* SrCa2NP in P4/mmm: DD-r2SCANH theoretical energy band gap 1.5 eV
* LaMn2Ge2N in Cmmm: LDA N(E) within ~0.4 eV of E_F 0.826 states/eV per atom, largest on-site spin moment 1.712 μB
* rutile TiO2, +5.4% shear strain between [110] and [001]: PBEsol (remark: doubtful: two programs disagree under PBEsol) lowest optical phonon frequency at Γ (imaginary shown as negative) -104.7 1/cm
* TaZr3Mo3Al intermetallic in R3: PBEsol (remark: doubtful) phonon resistivity ρ_ph perpendicular to c at T = 300 K 120.1 uOhm cm, e-ph resistivity at 300 K (I ∥ c) 153.5 uOhm cm, total EPC strength λ 0.934, mean free path of electrons at 300 K 1.315 nm
* Ti2CrMn2Fe intermetallic in C2/m, on the lattice of Zr2CrMn2Fe: r2SCAN (remark: doubtful; without LO-TO splitting) ω_max(Γ) 341 1/cm
* zirconium titanium vanadium silicide ZrTiV2Si2 in P4mm, on the lattice of ZrTiTa2Si2: HSE06 N(E) within ~0.2 eV of E_F 0.422 states/eV per atom
* Mg4Sb2O in I4/mmm: HSE06 theoretical energy band gap 0.7 eV
* kesterite Cu2ZnSnSe4 in I-4: r2SCAN+SOC volume per atom 23 Å³ per atom [measured: Cu2ZnSnSe4 (I-42m): volume = 22.93 Å³/atom (diffraction)]
* Zr6GaSi in Pm-3, on the lattice of Nb6GaSi: r2SCAN intrinsic resistivity at 300 K 63 uOhm cm
* magnesium cadmium indium oxide MgCdIn4O8 in F-43m: HSE06 (remark: doubtful: it includes the strain energy of another functional's geometry) CdIn2O4–MgIn2O4 mixing energy (Fd-3m endmembers as reference) 10.69 meV per atom
* PdPt2Te3Se3 in R3: vdW-DF3-opt2 N(E) within ~0.4 eV of E_F 0.407 states/eV per atom
* yttrium zirconium tin carbide YZrSnC in P63mc: TPSS volume per atom 20 Å³ per atom
* KICl2 in P63/mmc: r2SCAN mass density 2.355 g/cm3, mean nearest-neighbour distance 2.721 angstrom, cell parameter a 4.978 angstrom, unit cell dimension c 15.57 angstrom, mean bond length between the K site and its 6 nearest neighbours 3.162 angstrom
* Sc4AsP2Bi in P2/m: HSE06 theoretical energy band gap 0.0 eV
* cesium rubidium vanadium nitride CsRbV2N4 in F-43m: N12-SX (remark: doubtful) hole conductivity effective mass (directional harmonic mean) 0.311 m_0
* cesium actinium fluoride CsAcF4 in P4/mmm, +3% uniaxial strain along [001], other dimensions held: r2SCAN static ε_r 8
* BeMn4Se2Te3 in Cm, on the lattice of BeCd4Se2Te3: r2SCAN magnetic moment 2.0 Bohr magnetons per atom
* scandium titanium sulfide Sc2TiS4 in Cmmm: HSE06 theoretical energy band gap 0.0 eV
* A15 V3Sn: r2SCAN+rVV10 volume per atom 15 Å³ per atom [measured: volume = 14.99 Å³/atom (diffraction)]
* Cu2ZnGeS3Te in Cm: HSE06 theoretical energy band gap 1.2 eV
* cesium rubidium gold antimonide CsRb2Au3Sb2 in R-3m, on the lattice of CsRb2Au3As2: DD-r2SCANH theoretical energy band gap 1.7 eV
* barium rhodium gallium arsenide BaRh2GaAs in I4mm, -0.5% biaxial strain in the (100) plane: HSE06 theoretical energy band gap 0.0 eV
* InGa3P3As in R3m: PBEsol theoretical lowest direct band-gap energy E_dir 0.765 eV
* MgZn5S3Se3 in P3m1, +2.4% biaxial strain in the (0001) plane: MACE-MPA-0 (machine-learned potential) energy relative to the unstrained structure 9.222 meV per atom, mean in-plane stress σ_∥ (positive = tensile) 2.635 GPa